crystal, space group, method, remark, ΔH_f [eV atom⁻¹], measured
orthorhombic tungsten tetraboride, Immm, AM05, doubtful: it includes the strain energy of another functional's geometry, -0.17, -
orthorhombic BaCaTi₂O₆, Cmcm, DFT-PBEsol, -, -3.21, -
tetragonal ZnGeAl, P4mm, DFT-r2SCAN, doubtful: it includes the strain energy of another functional's geometry, 0.26, -
tetragonal MnFeCo₂Ni₄, P4̄m2, DFT-PBE, -, -0.05, -
Ti3Co3Ge2Si, P-6, DFT-r2SCAN, -, -0.62, -
orthorhombic lead(II) oxide, Cmce, rev-vdW-DF2, -, -1.22, "PbO (phase not stated): formation enthalpy -217.32 kJ/mol, or -1.1262 eV/atom (298.15 K)"
orthorhombic K₂GeAs₂, Ibam, rev-vdW-DF2, doubtful: it includes the strain energy of another functional's geometry, -0.39, -
SnIBr, P4/nmm, PW91, doubtful: it includes the strain energy of another functional's geometry, -0.67, -
cubic diiridium phosphide, Fm3̄m, DFT-r2SCAN, -, -0.47, -
tetragonal Fe₂Co₃Pt₃, P4̄m2, SevenNet-l3i5 (machine-learned potential), -, -0.14, -
trigonal Au₂ScGaO₄, P3̄m1, r²SCAN+D3(BJ), -, -1.87, -
hexagonal Fe₂SnSi, P6̄m2, revTPSS, doubtful: it includes the strain energy of another functional's geometry, -0.10, -
CsRbTiF6, P3m1, PET-MAD-S 1.6 (machine-learned potential), -, -3.57, -
GeSe2, P63/mmc, DFT (LDA), doubtful: it includes the strain energy of another functional's geometry, 0.03, GeSe2 (P21/c): formation enthalpy -102 kJ/mol (by combustion calorimetry in fluorine)
trigonal MoWS₄, P3̄m1, DFT-PBE, doubtful: it includes the strain energy of another functional's geometry, -0.85, -
monoclinic LiAsSe₂, Cc, PET-OMAD-S+D3(BJ) (machine-learned potential), -, -0.56, -